Computed values

trigonal Ca2In2S5 (P-3m1, No. 164)
functional: r²SCAN+rVV10
κph,a (300 K, r2SCAN BTE): 10.59 W/m-K
b-axis lattice thermal conductivity at 300 K from the Boltzmann transport equation with r2SCAN: 10.59 W/m-K
c-axis lattice thermal conductivity at 300 K from the Boltzmann transport equation with r2SCAN: 1.89 W/m-K
thermal-conductivity-weighted median phonon mean free path at 300 K from r2SCAN BTE calculations: 39.4 nm
direction-averaged phonon thermal conductivity of the isotopically pure crystal at 300 K from the Boltzmann transport equation with r2SCAN: 7.75 W/m-K
4-phonon to total scattering rate ratio for heat-carrying modes (phonon BTE, r2SCAN, 300 K): 12.0 %

tetragonal gamma-LiAlO2
functional: r2SCAN
κph,a (300 K, r2SCAN BTE): 17.20 W/m-K
b-axis lattice thermal conductivity at 300 K from the Boltzmann transport equation with r2SCAN: 17.20 W/m-K
c-axis lattice thermal conductivity at 300 K from the Boltzmann transport equation with r2SCAN: 21.59 W/m-K
thermal-conductivity-weighted median phonon mean free path at 300 K from r2SCAN BTE calculations: 75.7 nm
direction-averaged phonon thermal conductivity of the isotopically pure crystal at 300 K from the Boltzmann transport equation with r2SCAN: 18.84 W/m-K
4-phonon to total scattering rate ratio for heat-carrying modes (phonon BTE, r2SCAN, 300 K): 4.8 %
lab value: thermal conductivity 13.5 W/(m K) (300 K, experimental value quoted from Ortiz et al.)

CdGeN2 (Pna21)
functional: r²SCAN+rVV10
κph,a (300 K, r2SCAN BTE): 23.55 W/m-K
b-axis lattice thermal conductivity at 300 K from the Boltzmann transport equation with r2SCAN: 28.87 W/m-K
c-axis lattice thermal conductivity at 300 K from the Boltzmann transport equation with r2SCAN: 28.12 W/m-K
thermal-conductivity-weighted median phonon mean free path at 300 K from r2SCAN BTE calculations: 489.1 nm
direction-averaged phonon thermal conductivity of the isotopically pure crystal at 300 K from the Boltzmann transport equation with r2SCAN: 27.83 W/m-K
4-phonon to total scattering rate ratio for heat-carrying modes (phonon BTE, r2SCAN, 300 K): 5.0 %

cubic Mg3ZnTe4 (P-43m, No. 215)
functional: r²SCAN+rVV10
κph,a (300 K, r2SCAN BTE): 11.02 W/m-K
b-axis lattice thermal conductivity at 300 K from the Boltzmann transport equation with r2SCAN: 11.02 W/m-K
c-axis lattice thermal conductivity at 300 K from the Boltzmann transport equation with r2SCAN: 11.02 W/m-K
thermal-conductivity-weighted median phonon mean free path at 300 K from r2SCAN BTE calculations: 189.9 nm
direction-averaged phonon thermal conductivity of the isotopically pure crystal at 300 K from the Boltzmann transport equation with r2SCAN: 11.45 W/m-K
4-phonon to total scattering rate ratio for heat-carrying modes (phonon BTE, r2SCAN, 300 K): 18.9 %

ZrNiSn half-Heusler
functional: r2SCAN
κph,a (300 K, r2SCAN BTE): 17.87 W/m-K
b-axis lattice thermal conductivity at 300 K from the Boltzmann transport equation with r2SCAN: 17.87 W/m-K
c-axis lattice thermal conductivity at 300 K from the Boltzmann transport equation with r2SCAN: 17.87 W/m-K
thermal-conductivity-weighted median phonon mean free path at 300 K from r2SCAN BTE calculations: 47.2 nm
direction-averaged phonon thermal conductivity of the isotopically pure crystal at 300 K from the Boltzmann transport equation with r2SCAN: 19.93 W/m-K
4-phonon to total scattering rate ratio for heat-carrying modes (phonon BTE, r2SCAN, 300 K): 4.3 %
lab value: thermal conductivity 11.4 W/(m K) (half-Heusler, 298 K), thermal conductivity 18 W/(m K) (single crystal, 295 K, total conductivity)

spinel MgCo2O4
functional: r2SCAN
κph,a (300 K, r2SCAN BTE): 63.96 W/m-K
b-axis lattice thermal conductivity at 300 K from the Boltzmann transport equation with r2SCAN: 63.96 W/m-K
c-axis lattice thermal conductivity at 300 K from the Boltzmann transport equation with r2SCAN: 63.96 W/m-K
thermal-conductivity-weighted median phonon mean free path at 300 K from r2SCAN BTE calculations: 205.4 nm
direction-averaged phonon thermal conductivity of the isotopically pure crystal at 300 K from the Boltzmann transport equation with r2SCAN: 64.93 W/m-K
4-phonon to total scattering rate ratio for heat-carrying modes (phonon BTE, r2SCAN, 300 K): 2.1 %

X1-Er2SiO5
functional: r2SCAN
κph,a (300 K, r2SCAN BTE): 2.13 W/m-K
b-axis lattice thermal conductivity at 300 K from the Boltzmann transport equation with r2SCAN: 3.03 W/m-K
c-axis lattice thermal conductivity at 300 K from the Boltzmann transport equation with r2SCAN: 3.20 W/m-K
thermal-conductivity-weighted median phonon mean free path at 300 K from r2SCAN BTE calculations: 19.8 nm
direction-averaged phonon thermal conductivity of the isotopically pure crystal at 300 K from the Boltzmann transport equation with r2SCAN: 2.72 W/m-K
4-phonon to total scattering rate ratio for heat-carrying modes (phonon BTE, r2SCAN, 300 K): 10.5 %
lab value: Er2SiO5 (C2/c): thermal conductivity 2.7 W/(m K) (polycrystal, 295 K, approximate measured value quoted from Tian 2016)

rhombohedral Ge3SiTe4 (R3m, No. 160)
functional: r²SCAN+rVV10
κph,a (300 K, r2SCAN BTE): 4.00 W/m-K
b-axis lattice thermal conductivity at 300 K from the Boltzmann transport equation with r2SCAN: 4.00 W/m-K
c-axis lattice thermal conductivity at 300 K from the Boltzmann transport equation with r2SCAN: 2.76 W/m-K
thermal-conductivity-weighted median phonon mean free path at 300 K from r2SCAN BTE calculations: 15.3 nm
direction-averaged phonon thermal conductivity of the isotopically pure crystal at 300 K from the Boltzmann transport equation with r2SCAN: 3.66 W/m-K
4-phonon to total scattering rate ratio for heat-carrying modes (phonon BTE, r2SCAN, 300 K): 12.1 %

Zn5Te4S (R3m)
functional: r2SCAN
κph,a (300 K, r2SCAN BTE): 6.10 W/m-K
b-axis lattice thermal conductivity at 300 K from the Boltzmann transport equation with r2SCAN: 6.10 W/m-K
c-axis lattice thermal conductivity at 300 K from the Boltzmann transport equation with r2SCAN: 5.94 W/m-K
thermal-conductivity-weighted median phonon mean free path at 300 K from r2SCAN BTE calculations: 137.5 nm
direction-averaged phonon thermal conductivity of the isotopically pure crystal at 300 K from the Boltzmann transport equation with r2SCAN: 6.15 W/m-K
4-phonon to total scattering rate ratio for heat-carrying modes (phonon BTE, r2SCAN, 300 K): 17.0 %

monoclinic Ag2In2TeS3 (C2, No. 5)
functional: r2SCAN
κph,a (300 K, r2SCAN BTE): 0.71 W/m-K
b-axis lattice thermal conductivity at 300 K from the Boltzmann transport equation with r2SCAN: 0.69 W/m-K
c-axis lattice thermal conductivity at 300 K from the Boltzmann transport equation with r2SCAN: 0.88 W/m-K
thermal-conductivity-weighted median phonon mean free path at 300 K from r2SCAN BTE calculations: 23.9 nm
direction-averaged phonon thermal conductivity of the isotopically pure crystal at 300 K from the Boltzmann transport equation with r2SCAN: 0.78 W/m-K
4-phonon to total scattering rate ratio for heat-carrying modes (phonon BTE, r2SCAN, 300 K): 30.0 %

rhombohedral GaS (R-3m, No. 166)
functional: r²SCAN+rVV10
κph,a (300 K, r2SCAN BTE): 33.34 W/m-K
b-axis lattice thermal conductivity at 300 K from the Boltzmann transport equation with r2SCAN: 33.34 W/m-K
c-axis lattice thermal conductivity at 300 K from the Boltzmann transport equation with r2SCAN: 2.78 W/m-K
thermal-conductivity-weighted median phonon mean free path at 300 K from r2SCAN BTE calculations: 99.9 nm
direction-averaged phonon thermal conductivity of the isotopically pure crystal at 300 K from the Boltzmann transport equation with r2SCAN: 24.34 W/m-K
4-phonon to total scattering rate ratio for heat-carrying modes (phonon BTE, r2SCAN, 300 K): 10.0 %
lab value: GaS (P63/mmc): thermal conductivity 10 W/(m K) (single crystal, in the basal plane, 295 K, steady-state heat flow)

VS3 (P21/m)
functional: r²SCAN+rVV10
remark: without scattering by spins
κph,a (300 K, r2SCAN BTE): 9.26 W/m-K
b-axis lattice thermal conductivity at 300 K from the Boltzmann transport equation with r2SCAN: 13.22 W/m-K
c-axis lattice thermal conductivity at 300 K from the Boltzmann transport equation with r2SCAN: 1.36 W/m-K
direction-averaged phonon thermal conductivity of the isotopically pure crystal at 300 K from the Boltzmann transport equation with r2SCAN: 7.95 W/m-K
vdW-corrected r2SCAN phonon thermal conductivity κph in the direction of best heat conduction at 300 K: 13.2 W/m-K

orthorhombic Zn3Hf2O7 (Cmc2_1, No. 36)
functional: r2SCAN
κph,a (300 K, r2SCAN BTE): 3.41 W/m-K
b-axis lattice thermal conductivity at 300 K from the Boltzmann transport equation with r2SCAN: 3.39 W/m-K
c-axis lattice thermal conductivity at 300 K from the Boltzmann transport equation with r2SCAN: 3.24 W/m-K
thermal-conductivity-weighted median phonon mean free path at 300 K from r2SCAN BTE calculations: 43.0 nm
direction-averaged phonon thermal conductivity of the isotopically pure crystal at 300 K from the Boltzmann transport equation with r2SCAN: 3.36 W/m-K
4-phonon to total scattering rate ratio for heat-carrying modes (phonon BTE, r2SCAN, 300 K): 7.1 %

CuZn2GaTe4 (I-42m)
functional: r2SCAN
κph,a (300 K, r2SCAN BTE): 12.24 W/m-K
b-axis lattice thermal conductivity at 300 K from the Boltzmann transport equation with r2SCAN: 12.24 W/m-K
c-axis lattice thermal conductivity at 300 K from the Boltzmann transport equation with r2SCAN: 12.05 W/m-K
thermal-conductivity-weighted median phonon mean free path at 300 K from r2SCAN BTE calculations: 182.4 nm
direction-averaged phonon thermal conductivity of the isotopically pure crystal at 300 K from the Boltzmann transport equation with r2SCAN: 12.48 W/m-K
4-phonon to total scattering rate ratio for heat-carrying modes (phonon BTE, r2SCAN, 300 K): 15.4 %

monoclinic BaSn2S3 (P2_1/m, No. 11)
functional: r²SCAN+rVV10
κph,a (300 K, r2SCAN BTE): 0.99 W/m-K
b-axis lattice thermal conductivity at 300 K from the Boltzmann transport equation with r2SCAN: 0.91 W/m-K
c-axis lattice thermal conductivity at 300 K from the Boltzmann transport equation with r2SCAN: 0.92 W/m-K
thermal-conductivity-weighted median phonon mean free path at 300 K from r2SCAN BTE calculations: 28.4 nm
direction-averaged phonon thermal conductivity of the isotopically pure crystal at 300 K from the Boltzmann transport equation with r2SCAN: 0.94 W/m-K
4-phonon to total scattering rate ratio for heat-carrying modes (phonon BTE, r2SCAN, 300 K): 11.2 %

orthorhombic CaRh2O4 (Pnma, No. 62)
functional: r2SCAN
κph,a (300 K, r2SCAN BTE): 7.41 W/m-K
b-axis lattice thermal conductivity at 300 K from the Boltzmann transport equation with r2SCAN: 25.12 W/m-K
c-axis lattice thermal conductivity at 300 K from the Boltzmann transport equation with r2SCAN: 10.77 W/m-K
thermal-conductivity-weighted median phonon mean free path at 300 K from r2SCAN BTE calculations: 48.0 nm
direction-averaged phonon thermal conductivity of the isotopically pure crystal at 300 K from the Boltzmann transport equation with r2SCAN: 14.53 W/m-K
4-phonon to total scattering rate ratio for heat-carrying modes (phonon BTE, r2SCAN, 300 K): 18.8 %